Simulation summary

At the PET-OMat-S (machine-learned potential) level, hexagonal Mo3InSe3 [P63/m, no. 176] shows an average volume per atom of 23 Å3/atom.
According to PBE, zinc blende CuCl [F-43m, no. 216] (uniaxial [110] strain of +1.5%) has an average volume per atom of 20 Å3/atom. In the lab, unstrained CuCl (F-43m) shows a volume of 19.90 Å³/atom (diffraction).
At the r2SCAN level, tetragonal ordered HfSn0.5Si0.5O4 [I-4m2, no. 119] (uniaxial [110] strain of +2.4%) shows an energy relative to the unstrained structure of 2.964 meV/atom and a uniaxial tensile stress (negative in compression) of 3.382 GPa.
At the LDA level, tetragonal ScZnTlC2 [P-4m2, no. 115] (at 10 GPa) shows an average volume per atom of 14 Å3/atom.
At the AM05+U level, orthorhombic Au3PS4 [Pmn21, no. 31] shows a calculated minimum direct band gap of 1.271 eV.
According to LDA, rhombohedral PbCd3Te4 [R3m, no. 160] has a CBM effective mass of 0.15 m0.
According to PET-MAD-S 1.6 (machine-learned potential), monoclinic TaMoN2 [C2/m, no. 12] has an average volume per atom of 10 Å3/atom.
At the LDA level, monoclinic Nb4CN3 [Cm, no. 8] shows a mass density of 8.333 g/cm³, an avg. NN distance r_NN of 2.204 Å, a lattice parameter a of 11.76 Å, a cell length b of 5.663 Å, a lattice parameter c of 5.879 Å and an interaxial angle β in the conventional cell of 119.9 °.
At the PBE+U level, trigonal CuNiAlF6 [P321, no. 150] shows a total magnetic moment per atom of 0.2 Bohr magnetons per atom.
According to PET-OMat-S+D3(BJ) (machine-learned potential), tetragonal MnHg2S3 [I-4m2, no. 119] has an average volume per atom of 24 Å3/atom.
According to GFN1-xTB (tight binding), trigonal ordered W0.75Mo0.25S1.75Se0.25 [P3m1, no. 156] (remark: doubtful: it relaxed to a cell whose proportions differ from the given one's by over 8%) has a calculated minimum direct band gap of 1.309 eV.
At the rev-vdW-DF2 level, AlBN2 [Pmm2] shows a CBM effective mass of 0.47 m0.